DFT results

Formula  Space group  System  Theory  Remark  Result  measured
zinc carbodiimide (ZnCN2)  R-3m, #166  -  DFT-r2SCAN  doubtful  hole mass (harmonic mean over directions) 0.881 m_e  -
F  P63/m  at 1 GPa  CHGNet 0.3.0+D3(BJ) (machine-learned potential)  doubtful: it relaxed to a cell whose proportions differ from the given one's by over 8%  volume 12.1 Å³/atom  -
MoNi3  P63/mmc  -  SevenNet-0 (machine-learned potential)  -  formation energy -0.14 eV/atom  -
ordered Al0.5In0.5N  P-4m2, #115  -  PET-MAD-S 1.6 (machine-learned potential)  -  energy of mixing from AlN and InN in the F-43m structure 59.45 meV/atom  -
MgZn4O5  I4/mmm  -  DFT-r2SCAN  -  volume 9.7 Å³/atom  -
potassium hydrogen fluoride (KHF2)  R-3m, #166  -  r2SCAN+D4+SOC  -  theoretical band gap 7.37 eV  -
Sn2GePb5  Pm, #6  -  HISS  -  volume 36.6 Å³/atom  -
ordered Ge0.625Si0.375  R3m, #160  uniaxial strain ∥ [11-20]: +2.4%  GFN1-xTB (tight binding)  -  energy relative to the unstrained cell 4.050 meV/atom; uniaxial stress, positive in tension 2.256 GPa  -
Ag3PS4  Pmn21  +0.5% biaxial strain in the (100) plane  DFT-r2SCAN  -  lattice constant a 7.594 Å; lattice constant b 6.944 Å; lattice constant c 6.543 Å; density 4.648 g/cm³; mean distance to the nearest neighbour 2.238 Å; shortest distance from S to its first shell of neighbours 2.048 Å  Ag3PS4 (Pmn21): a = 7.638, b = 6.853, c = 6.498 Å (single crystal, 296 K, single-crystal XRD, on the paper's own axes)
YLaO3  R32, #155  -  r2SCAN+D3(BJ)-ATM  -  volume 15.9 Å³/atom  -
Y2InSn  Amm2, #38  -  DFT-PBEsol  -  Poisson's ratio (Hill average) 0.266; longitudinal speed of sound in a polycrystal 4.325 km/s; transverse speed of sound in a polycrystal 2.442 km/s; elastic Debye temperature 269.8 K  -
Sr2Pt3Sn  R-3m  on the lattice of Sr2Rh3Sn  vdW-DF2  -  theoretical band gap 0.00 eV  -
ZrAuPdAl  F-43m, #216  -  r2SCAN+SOC  -  theoretical band gap 0.00 eV  -
Cs5AuI4  I4/mmm  -  DFT-HSE06  -  theoretical smallest direct gap 3.393 eV  -
Al2S2Se  Cc  -  DFT-PBEsol  -  static dielectric constant 9.1  -
HgMn3Se3Te  P3m1, #156  -  r2SCAN+rVV10  not the ground state  electron effective mass 0.07 m_e  -